First-principles data

According to PET-OMAD-S+D3(BJ) (machine-learned potential), LaGaSc<sub>2</sub>O<sub>6</sub> in R3, #146 has a volume of 11.9 Å³ per atom.
At the SevenNet-0 (machine-learned potential) level, GdZnTl in P6<sub>3</sub>/mmc, #194 shows a volume of 24.0 Å³ per atom.
According to Stillinger-Weber (force field), Zn<sub>5</sub>S<sub>3</sub>SeTe in R3m, #160 (-2.4% equibiaxial strain in (0001)) has a volume of 21.9 Å³ per atom.
According to PBE+U, HgMnF5 in P21/c has a volume of 15.4 Å³ per atom.
At the PET-MAD-S 1.6 (machine-learned potential) level, GaYN2 in P4/mmm shows a volume of 12.6 Å³ per atom.
At the DFT (PBE) level, HfS2 in P42/nmc shows a volume of 20.3 Å³ per atom.
According to r2SCAN meta-GGA, CsCl-type TlBr has a volume of 31.9 Å³ per atom. When TlBr (Pm-3m) is measured, the volume is 31.52 Å³/atom (diffraction).
According to SevenNet-l3i5 (machine-learned potential), Ge2Sb2Se2Te3 in Cm (+0.75% biaxial strain in the (100) plane) has a volume of 30.3 Å³ per atom.
According to PET-OMat-S (machine-learned potential), SmLaSb<sub>2</sub>Te<sub>2</sub> in P4mm, #99 (-1.5% equibiaxial strain in (100)) has a volume of 29.9 Å³ per atom.
At the rev-vdW-DF2 level, InBiS<sub>2</sub> in P3m1, #156 (under 4.5 GPa pressure) shows a volume of 27.6 Å³ per atom.
At the DFT (PBEsol) level, Pb<sub>2</sub>ZrTiO<sub>6</sub> in Pmm2, #25 (-0.8% equibiaxial strain in (001)) shows a volume of 13.6 Å³ per atom.
At the PET-OMat-S (machine-learned potential) level, La<sub>2</sub>O<sub>2</sub>Se in P-3m1, #164 (-3% equibiaxial strain in (0001)) shows a volume of 20.2 Å³ per atom. As measured, unstrained La2O2Se (P-3m1) has a volume of 20.44 Å³/atom (diffraction).
According to DFT-LDA, hcp Cd has a volume of 19.8 Å³ per atom. Experimentally, Cd (P63/mmc) has a volume of 21.59 Å³/atom (diffraction).
According to MACE-MPA-0 (machine-learned potential), Mn2OTe in P3m1 (remark: doubtful: it relaxed to a cell whose proportions differ from the given one's by over 8%) has a volume of 21.5 Å³ per atom.
At the r²SCAN+rVV10 level, MgSn<sub>3</sub>Zn<sub>2</sub>O<sub>6</sub> in P4mm, #99 shows a volume of 16.7 Å³ per atom.
According to DFT (PBEsol), MnZnTe<sub>2</sub> in P-4m2, #115 has a volume of 28.4 Å³ per atom.
According to PET-OMAD-S (machine-learned potential), Ti<sub>3</sub>MoN<sub>2</sub> in Imm2, #44 has a volume of 12.1 Å³ per atom.
According to PET-OMAD-S (machine-learned potential), CuPt-ordered In<sub>0.5</sub>Ga<sub>0.5</sub>P in R3m, #160 (-1% equibiaxial strain in (0001)) has a volume of 22.4 Å³ per atom.
According to r2SCAN meta-GGA, kesterite Ag<sub>2</sub>ZnSiSe<sub>4</sub> has a volume of 24.1 Å³ per atom.
According to DFT-LDA, TaPbSe<sub>2</sub> in P-6m2, #187 (-1% [11-20] uniaxial strain) has a volume of 23.0 Å³ per atom. In experiments on unstrained TaPbSe2 (P-6m2), the volume is 23.96 Å³/atom (diffraction).
According to DFT (PBE), In<sub>2</sub>SbBi in P2<sub>1</sub>/m, #11 (+1.6% equibiaxial strain in (001)) has a volume of 31.6 Å³ per atom.
According to rigid-ion Morse (force field), SrTiO<sub>3</sub> in R3m, #160 (remark: doubtful) has a volume of 12.1 Å³ per atom. When SrTiO3 (Pm-3m) is measured, the volume is 11.91 Å³/atom (diffraction).
According to DFT-LDA, AsSbSeTe<sub>2</sub> in R3m, #160 has a volume of 27.4 Å³ per atom.
According to DFT (PBE), TiWAl2Co2 in Imm2 has a volume of 13.3 Å³ per atom.